DFT results

DFT-PBE run on HfPtSe4 (P2/m) (remark: doubtful: the gap is so narrow that the bands may be crossed or inverted) finished: theoretical band gap = 0.11 eV
DFT-HSE06 run on Cu2PbGeS4 (I-4), +1.2% biaxial strain in the (001) plane finished: theoretical band gap = 1.40 eV; vs measured: unstrained Cu2PbGeS4 (P31): band gap = 1.55 eV (powder, diffuse reflectance)
DFT (LDA) run on Mg2PtPd (Fm-3m), -0.5% uniaxial strain along [111] finished: theoretical band gap = 0.00 eV
DFT-PBEsol run on HfTi3O8 (Cmmm), +2% uniaxial strain along [100] finished: theoretical band gap = 1.92 eV
GFN1-xTB (tight binding) run on ordered W0.75Mo0.25Se2 (Imm2) finished: theoretical band gap = 1.49 eV
vdW-DF-C09 run on FePt2Ni (P4/mmm) finished: theoretical band gap = 0.00 eV
HSEsol run on BaAg2SnTe4 (Cmm2), at 4 GPa (remark: doubtful: the step to a band edge, which was taken from another method's bands, may not hold here) finished: theoretical band gap = 0.47 eV
MS2 run on CoNiCu2 (Pmmm) finished: theoretical band gap = 0.00 eV
DFT-PBEsol run on indium orthoniobate (Cmmm) finished: theoretical band gap = 2.03 eV
PBE0@PBE run on ordered W0.5Mo0.5Se2, two-dimensional crystal finished: theoretical band gap = 2.73 eV
DFT-r2SCAN run on Zr7Nb2 (P-6m2), on the lattice of Ti7Nb2 finished: theoretical band gap = 0.00 eV
DFT-r2SCAN run on RbAgBr2 (P-3m1) finished: theoretical band gap = 2.79 eV
B3LYP run on O3-type sodium thiochromite, -1% biaxial strain in the (0001) plane finished: theoretical band gap = 2.83 eV
DFT-PBE run on WFeCu2Sb2 (P4mm) finished: theoretical band gap = 0.00 eV
r2SCAN+D3(BJ) run on ordered NbW0.5Mo0.5S4 (P3m1) finished: theoretical band gap = 0.00 eV
DFT-r2SCAN run on aluminium trichloride (P321) finished: theoretical band gap = 3.39 eV
rev-vdW-DF2 run on AgPb4O4Cl (P4/n), -0.75% biaxial strain in the (001) plane finished: theoretical band gap = 2.17 eV
HSE06@PBE run on ordered In0.25Ga0.75Se0.75S0.25 (P3m1) finished: theoretical band gap = 1.41 eV
DFT-PBEsol run on Pb3SnTi2O9 (Cm) finished: theoretical band gap = 2.23 eV
PBE0@PBE run on ordered Ga0.75Al0.25Sb0.25P0.25As0.5 (Pm), +1.5% biaxial strain in the (001) plane, other dimensions held (remark: doubtful: the step to a band edge, which was taken from another method's bands, may not hold here) finished: theoretical band gap = 1.70 eV
PBE+D3 run on K2NaCl3 (P3m1), P3m1 order with 33% unlike pairs finished: theoretical band gap = 5.02 eV
DFT-HSE06 run on ordered Mg0.375Cd0.125Zn0.5O (Pm), +4.5% shear strain between [001] and [010] finished: theoretical band gap = 2.80 eV
DFT-HSE06 run on LiAg3O2 (R-3m) finished: theoretical band gap = 1.89 eV
HSE06@PBE run on ordered W0.5Mo0.5Te2, two-dimensional crystal, -0.8% biaxial strain in its plane finished: theoretical band gap = 1.59 eV